Calculated properties

Compound; Symmetry; Case; experiment; Functional; Result
Sn₂CGe; P3m1; -; -; DFT-LDA; density of electronic states g(E) within roughly 0.4 eV on either side of the Fermi level 0.174 states/eV per atom
RuCd₂; I4/mcm; using the RuSn₂ cell parameters; -; HISS; "density of electronic states g(E) within roughly 0.4 eV on either side of the Fermi level 0.415 states/eV per atom; max. Γ phonon freq. (computed cell) 257.1 cm⁻¹"
4Hb-tantalum disulfide; -; (0001) in-plane biaxial strain of +1%, no out-of-plane cell relaxation; -; r2SCAN+D3(BJ); "density of electronic states g(E) within roughly 0.4 eV on either side of the Fermi level 0.529 states/eV per atom; elastic strain energy 3.032 meV atom⁻¹; mean biaxial stress (tension positive) 2.470 GPa"
AgAu₂O₂; C2/m; -; -; r2SCAN meta-GGA; "density of electronic states g(E) within roughly 0.4 eV on either side of the Fermi level 0.379 states/eV per atom; max. Γ phonon freq. (computed cell) 597.1 cm⁻¹; energy relative to the composition-weighted average of Au₃O₂ and Ag₃O₂ in their R-3m forms -45.35 meV atom⁻¹"
SiGeC2; Ama2; -; -; DFT (PBEsol); "density of electronic states g(E) within roughly 0.4 eV on either side of the Fermi level 0.276 states/eV per atom; max. Γ phonon freq. (computed cell) 1229 cm⁻¹"
GeSi₅C₅Sn; P3m1; under 20 GPa; -; MS2; density of electronic states g(E) within roughly 0.4 eV on either side of the Fermi level 0.111 states/eV per atom
GdLaO₂; C2/m; -; -; optPBE-vdW; "density of electronic states g(E) within roughly 0.4 eV on either side of the Fermi level 0.701 states/eV per atom; spin polarisation near the Fermi level -44.02 %; largest on-site spin moment 6.655 μB"
A15 Mo3Ge; Pm-3n; -; -; HSE06 hybrid DFT; density of electronic states g(E) within roughly 0.4 eV on either side of the Fermi level 0.420 states/eV per atom
Mo₄Cr; P-1; -; -; optB88-vdW; density of electronic states g(E) within roughly 0.4 eV on either side of the Fermi level 0.769 states/eV per atom
Ta₃Nb₃Mo₂WMn₃; Imm2; -; -; DFT-LDA; density of electronic states g(E) within roughly 0.4 eV on either side of the Fermi level 0.659 states/eV per atom
LaFeMoC₂; I-4m2; -; -; optB88-vdW; density of electronic states g(E) within roughly 0.4 eV on either side of the Fermi level 0.669 states/eV per atom
InGeSb; P2₁3; using the AuGeSb cell parameters; -; TPSS; density of electronic states g(E) within roughly 0.4 eV on either side of the Fermi level 0.540 states/eV per atom
ZrNi₄Ga; F-43m; -; -; DFT (PBEsol); "density of electronic states g(E) within roughly 0.4 eV on either side of the Fermi level 0.809 states/eV per atom; arithmetic mean of the Voigt and Reuss shear moduli 67.28 GPa; Young's modulus E in the Hill approximation 180.7 GPa; elastic tensor component C11 259.4 GPa; elastic tensor component C12 158.2 GPa; elastic tensor component C44 81.41 GPa"
GeSi₁₁C₂; R3m; -1.6% [0001] uniaxial strain; -; GFN1-xTB (tight binding); density of electronic states g(E) within roughly 0.4 eV on either side of the Fermi level 0.117 states/eV per atom
Hg₄O₂TeS; Cm; -; -; HSE06 hybrid DFT; density of electronic states g(E) within roughly 0.4 eV on either side of the Fermi level 0.080 states/eV per atom
CoGe2; I4/mcm; -; -; HSE12; density of electronic states g(E) within roughly 0.4 eV on either side of the Fermi level 0.237 states/eV per atom
Sn2CAs4; Aea2; -; -; DFT (PBEsol); "density of electronic states g(E) within roughly 0.4 eV on either side of the Fermi level 0.261 states/eV per atom; arithmetic mean of the Voigt and Reuss shear moduli 7.53 GPa; Young's modulus E in the Hill approximation 20.30 GPa; isotropic Poisson ratio (VRH) 0.348; longitudinal sound velocity vl (polycrystalline) 2.584 km s⁻¹; isotropic aggregate VS 1.247 km s⁻¹"
ZrSn₃Te₈; R-3m; -; -; rVV10; "density of electronic states g(E) within roughly 0.4 eV on either side of the Fermi level 0.707 states/eV per atom; elastic tensor component C11 48.63 GPa; elastic tensor component C12 29.09 GPa; elastic tensor component C13 25.59 GPa; elastic tensor component C33 50.26 GPa; elastic tensor component C44 -0.66 GPa"
Y4Hf3ZrPb4; C2/m; on the lattice of Y4Hf3ZrSb4; -; DFT (PBEsol); density of electronic states g(E) within roughly 0.4 eV on either side of the Fermi level 1.052 states/eV per atom
HfNbSi₂O₇; C2; -; -; TM; density of electronic states g(E) within roughly 0.4 eV on either side of the Fermi level 0.297 states/eV per atom
Mg₂ScWS₆; R3; -; -; SCAN+rVV10; density of electronic states g(E) within roughly 0.4 eV on either side of the Fermi level 0.408 states/eV per atom
MgIrNiGa; I-4m2; -; -; DFT (PBEsol); density of electronic states g(E) within roughly 0.4 eV on either side of the Fermi level 0.392 states/eV per atom
Y₂PS; C2/m; -; -; DFT (PBEsol); "density of electronic states g(E) within roughly 0.4 eV on either side of the Fermi level 0.324 states/eV per atom; max. Γ phonon freq. (computed cell) 325.1 cm⁻¹"
ZrSc7Sb4; I-42m; -; -; r2SCAN meta-GGA; "density of electronic states g(E) within roughly 0.4 eV on either side of the Fermi level 0.781 states/eV per atom; max. Γ phonon freq. (computed cell) 279.6 cm⁻¹; energy relative to the composition-weighted average of Sc₂Sb and Zr₂Sb in their P4/nmm forms -6.071 meV atom⁻¹"
SnGeSi₄; P3m1; -; -; DFT (PBEsol); "density of electronic states g(E) within roughly 0.4 eV on either side of the Fermi level 0.103 states/eV per atom; arithmetic mean of the Voigt and Reuss shear moduli 43.96 GPa; Young's modulus E in the Hill approximation 110.4 GPa; elastic tensor component C11 135.1 GPa; elastic tensor component C12 50.45 GPa; elastic tensor component C13 36.84 GPa"
Cd3Pd3Zn2; Immm; -; -; HISS; density of electronic states g(E) within roughly 0.4 eV on either side of the Fermi level 0.219 states/eV per atom
VAu4; C2/m; -; VAu4 (I4/m): ordered moment = 1 μB (for V, pulsed-field magnetization); DFT-LDA; "density of electronic states g(E) within roughly 0.4 eV on either side of the Fermi level 0.821 states/eV per atom; largest on-site spin moment 1.901 μB"
Ba₂LiMgAu₄Zn₄; C2/m; -; -; DFT (PBEsol); "density of electronic states g(E) within roughly 0.4 eV on either side of the Fermi level 0.443 states/eV per atom; arithmetic mean of the Voigt and Reuss shear moduli 21.00 GPa; Young's modulus E in the Hill approximation 56.36 GPa; isotropic Poisson ratio (VRH) 0.342; longitudinal sound velocity vl (polycrystalline) 3.173 km s⁻¹; isotropic aggregate VS 1.554 km s⁻¹"
HfW2N3; R32; -; -; optB88-vdW; density of electronic states g(E) within roughly 0.4 eV on either side of the Fermi level 0.363 states/eV per atom
Nb₂NiAl₈; P4/mmm; -; -; DFT-LDA; density of electronic states g(E) within roughly 0.4 eV on either side of the Fermi level 0.533 states/eV per atom
Ti₄TaV₃C₄; R3m; -; -; rev-vdW-DF2; density of electronic states g(E) within roughly 0.4 eV on either side of the Fermi level 0.819 states/eV per atom
Pd6Au2Mg3Cd; I4mm; on the lattice of Pd6Au2Zn3Cd; -; rev-vdW-DF2; density of electronic states g(E) within roughly 0.4 eV on either side of the Fermi level 0.249 states/eV per atom